First-principles data

crystal	space group	case	method	remark	result	lab value
GaPt7	Fm-3m	-	WC	doubtful: it includes the strain energy of another functional's geometry	heat of formation -0.23 eV atom⁻¹	-
AsSbI6	-	atomically thin sheet	HSE06	-	IP 6.45 eV	-
NaCrSe2	C2/m	-	r2SCAN	not the ground state; doubtful	effective mass of electrons 0.54 m_e	-
L12 TiPd3	Pm-3m	-	WC	without LO-TO splitting	ω_max(Γ) 228 1/cm	-
In2Ga2SeTe3	Pmm2	P = 4.5 GPa	PET-OMat-S (machine-learned potential)	-	V/N 25.2 Å³/atom	-
Ir4ZrGa3	Im-3m	same cell size and shape as Ir4AlGa3	PBE	-	density of states N(E) averaged over approximately EF ± 0.2 eV 0.597 states/eV per atom	-
HfZrNb4	F-43m	-	PET-OMat-S (machine-learned potential)	-	heat of formation 0.05 eV atom⁻¹	-
LiLaHfTiO6	F-43m	-	LDA	doubtful	mh* (harmonic average over directions) 1.413 m_e	-
InGa2P3	I-4m2	-	HSE06@PBE	-	computed direct band gap 1.949 eV	-
Ti4C3N	Pm-3m	-	PET-MAD-S 1.6 (machine-learned potential)	-	wavenumber of the lowest-lying optical phonon at the Brillouin zone centre (negative if imaginary) 252.8 1/cm	-
MgSnAs2	R3m	-	PBEsol	-	computed Eg 0.00 eV	-
InGaP2	P3m1	-	PBE+D3(BJ)	-	computed direct band gap 0.713 eV	InGaP2 (alloy, F-43m): band gap 1.9 eV (295 K)
Mg2TiSiO6	R3	-	r2SCAN	-	lattice parameter a 4.915 angstrom; lattice constant c 13.55 angstrom; density 3.876 g/cc; mean nearest-neighbor separation 1.854 angstrom	-
WZrS4	P-3m1	-	PBE	-	density of states N(E) averaged over approximately EF ± 0.4 eV 0.152 states/eV per atom	-
In2Al3N5	R3m	(0001) biaxial strain, ε = -1%	PET-MAD-S 1.6+D3(BJ) (machine-learned potential)	-	strain energy 2.794 meV atom⁻¹; ⟨σ∥⟩ (tension positive) -3.835 GPa	-
PtHgPb4	I422	-	revTPSS	-	V/N 25.4 Å³/atom	-